DFT results

SnMn2O6 (C2/m) by r2SCAN+U => volume 10.9 Å³ per atom
TiSiP (Pnma) by the learned potential PET-MAD, at its own relaxed structure and not DFT's => volume, as a learned potential alone relaxes it 14.52 Å³ per atom, formation energy, as a learned potential alone relaxes it -0.745 eV per atom, energy above rivals, as a learned potential alone relaxes it 134 meV per atom
SnAgF6 (P-1) by GGA-PBE => volume 16.5 Å³ per atom [measured: volume 14.73 Å³/atom (diffraction)]
LiH5TeO6 (P1) by r2SCAN+rVV10 => density 3.46 g/cm³, energy above competing phases 32 meV/atom, cohesive energy 3.75 eV/atom